DFT results

- Bi2CuKCs4 (R-3m): DFT-PBEsol volume 44 Å³ per atom
- In2Ag2STeSe2 (C2): DFT-PBEsol volume 28 Å³ per atom
- Lu2Sc4Zn5Si (C2/m): DFT (r2SCAN) volume 19 Å³ per atom
- Zn2InAl2 (I4/mmm): r2SCAN+SOC volume 18 Å³ per atom
- HfTaS2Se2 (Cm): r2SCAN+D3(BJ) volume 22 Å³ per atom
- TaAs (P6_3/mmc): SevenNet-l3i5 (machine-learned potential) volume 18 Å³ per atom
- TaAuS3 (Cmcm): DFT-PBEsol volume 18 Å³ per atom
- Ni4ZrHf2Ge2Si2 (Imm2): GAM volume 14 Å³ per atom
- Zn12SiGe5O24 (P1): rigid-ion Morse (force field) (remark: doubtful: the cell isn't fully relaxed) volume 13 Å³ per atom
- Ce2Pt5RhB2 (I4/mmm): DFT-PBEsol volume 16 Å³ per atom
- MgRb2IBr3 (C2/m): DFT (r2SCAN) volume 38 Å³ per atom
- MgAs2P2 (P21/c): PET-OMat-S (machine-learned potential) volume 22 Å³ per atom
- ZnIn2S4 (R3m): r2SCAN+D3(BJ) volume 23 Å³ per atom [lab value: volume 22.90 Å³/atom (diffraction)]
- SrAs2Se4 (P1): DFT-PBEsol volume 28 Å³ per atom
- Sc2InSe (R-3m): DFT-PBEsol volume 22 Å³ per atom
- Ni6InPdSn3Sb (Pmm2): DFT-PBEsol volume 16 Å³ per atom